Crystal, Space group, Case, Theory, Remark, Highest optical phonon frequency at Γ [cm^-1], experiment
LiZnPO4, I-4, [100] axis strained uniaxially by +0.5%, r2SCAN, without LO-TO splitting, 1026, -
Hg2Zn4S3Se3, P3m1, -, PET-OMAD-S (machine-learned potential), without LO-TO splitting, 326, -
CaAuLi, Imm2, -, HSE06, without LO-TO splitting, 360, -
HfNiCuIn, F-43m, -, PBEsol, without LO-TO splitting, 183, -
Ge2BiGaTe5, Cm, on the lattice of Ge2BiSbTe5, r2SCAN, without LO-TO splitting, 204, -
Mg2Ga2Se3Te2, P-3m1, -, r²SCAN+D3(BJ), without LO-TO splitting, 325, -
Cs2PbH4, I4/mmm, -, r2SCAN, without LO-TO splitting, 885, -
TiBiTe2, P-6m2, -, PBEsol, without LO-TO splitting, 312, -
TiCo2Al2, I4/mmm, -, PBEsol, without LO-TO splitting, 337, -
AgCuIn2Te4, I-4, at 2 GPa, HSE06, without LO-TO splitting, 183, -
SrHfO3, Cmcm, -, r2SCAN, without LO-TO splitting, 742, -
tau-MnAl, P4/mmm, "(110) biaxial strain, ε = -2.4%", HSE03, doubtful; without LO-TO splitting, 284, -
ordered TaSi0.5Ge1.5, Cm, -, PET-OMAD-S (machine-learned potential), without LO-TO splitting, 286, -
WMo2, Fd-3m, keeping the WCr2 lattice, SevenNet-l3i5 (machine-learned potential), without LO-TO splitting, 563, -
Hg3ZnS3Te, Pm, -, PBEsol, without LO-TO splitting, 303, -
MoNi5, P-62m, -, BEEF-vdW, without LO-TO splitting, 278, -
Co6Zn3Si2Ge, Cmmm, "(001) biaxial strain, ε = +2%", HSE06, without LO-TO splitting, 360, -
Ga3AlN3Sb, Cm, +1.2% biaxial strain in the (001) plane, PET-OMat-S (machine-learned potential), without LO-TO splitting, 569, -
Rb2NaAgTiSe4, C222, at 8 GPa, r²SCAN+D3(BJ)-ATM, without LO-TO splitting, 383, -
Ir7Cd, Fm-3m, -, HSE06, without LO-TO splitting, 241, -
AuAg3In2, Amm2, -, PBEsol, without LO-TO splitting, 150, -
HfS2, R-3m, -, HSE06+D3, without LO-TO splitting, 336, "HfS2 (1T, P-3m1): highest zone-centre phonon 340.2 cm⁻¹ (300 K, Raman scattering)"
InGaNAs, Pmn21, -, r2SCAN, without LO-TO splitting, 559, -
ScSbSe, P4/nmm, -, HISS+SOC, without LO-TO splitting, 242, -